- ordered Hf0.8Ti0.2N in No. 166: optB88-vdW average volume per atom 11.3 Å³ per atom
- Fe2Si3 in P-4c2, +1.5% uniaxial strain along [100]: PET-OMAD-S (machine-learned potential) average volume per atom 11.7 Å³ per atom
- HoIr2Sn2 in No. 139: GGA-PBEsol average volume per atom 20.9 Å³ per atom
- WSSe in P-3m1: PBE+D3(BJ) average volume per atom 18.6 Å³ per atom
- lonsdaleite silicon: GGA-PBE average volume per atom 20.4 Å³ per atom [experimental value: Si (Fd-3m): volume 20.02 Å³/atom (300 K, diffraction)]
- ZnPbO2 in No. 99, -3% uniaxial strain along [100]: rev-vdW-DF2 average volume per atom 16.3 Å³ per atom
- Ba2Mn2Sb2O in No. 194, -1% uniaxial strain along [0001]: GGA-PBE average volume per atom 27.8 Å³ per atom [experimental value: unstrained Ba2Mn2Sb2O (P63/mmc): volume 27.50 Å³/atom (diffraction)]
- KInHf2O6 in No. 121, at 4 GPa: PET-MAD-S 1.6 (machine-learned potential) average volume per atom 12.6 Å³ per atom
- γ-InSe in R3m, +0.75% uniaxial strain along [11-20]: PET-MAD-S 1.6+D3(BJ) (machine-learned potential) average volume per atom 29.3 Å³ per atom
- PbCdSeTe in No. 160, at 4.5 GPa: r²SCAN average volume per atom 26.7 Å³ per atom
- MgLi2Sn in No. 225: SevenNet-l3i5 (machine-learned potential) average volume per atom 18.6 Å³ per atom
- ordered Sn0.25Si0.25Ge0.5 in No. 8, Cm order with 61% unlike pairs: GFN1-xTB (tight binding) average volume per atom 25.2 Å³ per atom
- hcp Y in P63/mmc, at 6 GPa: PET-MAD-S 1.6 (machine-learned potential) average volume per atom 28.9 Å³ per atom [experimental value: Y (P63/mmc) at ambient pressure: volume 33.79 Å³/atom (diffraction)]
- YAlN2 in No. 115: PET-MAD-S 1.6 (machine-learned potential) average volume per atom 14.0 Å³ per atom
- bcc silver: GFN1-xTB (tight binding) average volume per atom 19.1 Å³ per atom [experimental value: Ag (Fm-3m): volume 16.87 Å³/atom (diffraction)]
- PbAl2ZrO6 in No. 155, at 4.5 GPa: GGA-PBEsol average volume per atom 10.2 Å³ per atom
- Zr2SiGeO8 in No. 47, -0.5% biaxial strain in the (010) plane: PET-MAD-S 1.6+D3(BJ) (machine-learned potential) average volume per atom 10.7 Å³ per atom
- MgZnCl4 in P-4m2, -2% uniaxial strain along [110]: PET-MAD-S 1.6+D3(BJ) (machine-learned potential) average volume per atom 24.6 Å³ per atom
- Sc2FeAlO6 in C2/m: PET-OMat-S (machine-learned potential) average volume per atom 11.1 Å³ per atom
- barium aluminum tantalate in No. 225, started as Fm-3m: RPBE average volume per atom 13.3 Å³ per atom
- TaVO5 in I4mm: PW91 average volume per atom 17.3 Å³ per atom [experimental value: TaVO5 (Pnma): volume 16.19 Å³/atom (diffraction)]
- MoSTe in No. 186: vdW-DF average volume per atom 23.9 Å³ per atom
- Y3AlO6 in Cm, +2.4% biaxial strain in the (001) plane: GGA-PBEsol average volume per atom 14.3 Å³ per atom
- PbGeTi2O6 in No. 123: PET-OMAD-S (machine-learned potential) average volume per atom 11.7 Å³ per atom
- Ga3AlSb2As2 in No. 25, +2% biaxial strain in the (100) plane: r²SCAN average volume per atom 26.6 Å³ per atom
- ordered InSe0.5S0.5 in No. 164, +1% biaxial strain in the (0001) plane: PBE+D3(BJ) average volume per atom 28.0 Å³ per atom
- 2H-silicon carbide in No. 186, +1.6% biaxial strain in the (10-10) plane: PBE+D3 average volume per atom 10.7 Å³ per atom [experimental value: unstrained SiC (P63mc): volume 10.34 Å³/atom (diffraction)]
- half-Heusler MgNiBi, at 2 GPa: r²SCAN average volume per atom 19.4 Å³ per atom
- K3TaO8 in No. 121, -0.75% biaxial strain in the (001) plane: r²SCAN average volume per atom 14.8 Å³ per atom
- Hf6TaNbC8 in C2/m: r²SCAN average volume per atom 12.1 Å³ per atom
- B2 MnPd in Pm-3m: WC average volume per atom 14.4 Å³ per atom [experimental value: volume 15.63 Å³/atom (diffraction)]
- GeSi3 in P3m1, -1.6% uniaxial strain along [0001]: GGA-PBE average volume per atom 21.0 Å³ per atom